Compound, Symmetry, System, Theory, Remark, Result, experimental value
Ba3RhH5, I4/mcm, -, DFT (r2SCAN), -, mean atomic volume 18.3 Å3/atom, -
orthorhombic CrB, -, -, DFT (r2SCAN), -, mass density 6.31 g/cm^3; E_hull (compound itself excluded from the hull) 8 meV atom⁻¹; crystal binding energy relative to isolated atoms 5.25 eV/atom; total DOS at the Fermi energy 0.63 per eV per atom, density 6.2 g/cm³ (single crystal)
Na3Mn2NiP3, Pmmn, -, DFT (r2SCAN), -, maximum magnetic moment on an individual atom 3.31 Bohr magnetons; magnetization 0.00 T; spin polarization ratio at the Fermi energy (absolute value) 0.0 %; energy of the lowest non-ferromagnetic order relative to the ferromagnetic state -234 meV per magnetic atom, -
half-Heusler LiZnAs, F-43m, -, HSEsol, -, formation energy per atom -0.62 eV/atom, -
TaNiAs, Pnma, "element: Ni, temperature: 1200, vacancies: 2", "PET-MAD, by classical dynamics", an upper limit, "base-10 logarithm of the nickel tracer diffusivity D* (or its upper bound) at 1200 K and 2% vacancies on the Ni sublattice, by MD using a universal MLIP -8.30 cm²/s", -
KNbWO6, Pm, -, DFT (r2SCAN), -, calculated smallest valence-to-conduction band separation at the same k-point 2.33 eV, -
CsCo2O4, I4/mmm, -, r²SCAN+U, -, formation energy per atom -1.10 eV/atom, -
LuNi4Sb, F-43m, -, DFT (r2SCAN), -, net magnetization 0.30 μ_B/atom, -
MnCoSb2, P-3m1, -, r²SCAN+rVV10, -, mean atomic volume 18.7 Å3/atom, -
Fe6PdInN2, Fm-3m, -, DFT (r2SCAN), -, mass density 8.33 g/cm^3; E_hull (compound itself excluded from the hull) 144 meV atom⁻¹; crystal binding energy relative to isolated atoms 4.45 eV/atom; total DOS at the Fermi energy 0.97 per eV per atom, -
NHCl4, P-1, -, r²SCAN+D3, -, net magnetization 0.00 μ_B/atom, -
CaBe2N2, P-3m1, compare: structure, RPBE against the same structure, -, ΔE (RPBE) relative to the lower-lying structure in the trial report 104 meV atom⁻¹, -
Rb3BO3, P63/m, -, DFT-PBE, -, calculated smallest valence-to-conduction band separation at the same k-point 1.35 eV, -
Mg4Ir4BP, C2, no spin, DFT (r2SCAN), -, mean atomic volume 16.0 Å3/atom, -
KRu(PO4)2, C2/m, -, DFT (r2SCAN), -, maximum magnetic moment on an individual atom 1.46 Bohr magnetons; magnetization 0.00 T; energy of the lowest non-ferromagnetic order relative to the ferromagnetic state -64 meV per magnetic atom, -
CsTe, Pnma, -, DFT-PBE, -, mean atomic volume 53.5 Å3/atom, -
PSI2Cl, Pnma, -, r²SCAN+D4, -, calculated smallest valence-to-conduction band separation at the same k-point 1.86 eV, -
ZrNi2ZnSb2, I-42d, -, DFT-PBE, -, mean atomic volume 18.7 Å3/atom, -
leningradite (PbCu3V2O8Cl2), -, -, DFT (r2SCAN), -, largest altermagnetic splitting between spin-up and spin-down bands 0.16 eV; average AM spin splitting 0.023 eV; altermagnetic (AM) stabilisation energy ΔE = min(E_non-AM) − min(EAM) -0.1 meV per magnetic atom, -
CsCu3S2, P-3m1, -, hybrid DFT (HSE06), -, calculated Eg 2.60 eV, -
Na2TiIrO6, P21/c, -, r²SCAN+U, -, mean atomic volume 10.8 Å3/atom, -
VRhAs, Pnma, -, DFT (r2SCAN), -, net magnetization 0.00 μ_B/atom, -
MnCoIrSi, F-43m, -, DFT (r2SCAN), -, formation energy per atom -0.57 eV/atom, -
Ac2NiMnO6, P-3m1, -, r²SCAN+U fit to orders, -, spin-wave bandwidth (total-energy mapping method) 204 meV; paramagnetic Curie temperature θp by total-energy mapping of magnetic orders 365 K, -
CoZrF6, Amm2, -, r²SCAN+U, -, mean atomic volume 16.5 Å3/atom, CoZrF6 (R-3): volume 15.07 Å³/atom (diffraction)
LiPO3, C2/c, -, DFT (r2SCAN), -, net magnetization 0.00 μ_B/atom, -
elpasolite Rb2NaYF6, Fm-3m, -, DFT (r2SCAN), -, G 23 GPa; Young's modulus E 58 GPa, -
Rb2LaNb2O7Cl, P4/mmm, -, DFT (r2SCAN), -, formation energy per atom -2.95 eV/atom, -
Nb2CuC MAX phase, -, -, DFT (r2SCAN), -, mass density 7.77 g/cm^3; E_hull (compound itself excluded from the hull) 192 meV atom⁻¹; crystal binding energy relative to isolated atoms 6.34 eV/atom; total DOS at the Fermi energy 0.64 per eV per atom, -
LaZnNTe, Pna21, -, DFT (r2SCAN), -, mean atomic volume 24.1 Å3/atom, -
PbLa2Se4, I-42d, -, r²SCAN+rVV10, -, G 29 GPa; Young's modulus E 76 GPa, -
LaWN3, C2221, -, hybrid DFT (HSE06), -, calculated smallest valence-to-conduction band separation at the same k-point 2.56 eV, LaWN3 (R3c): smallest direct gap 2.2 eV (powder)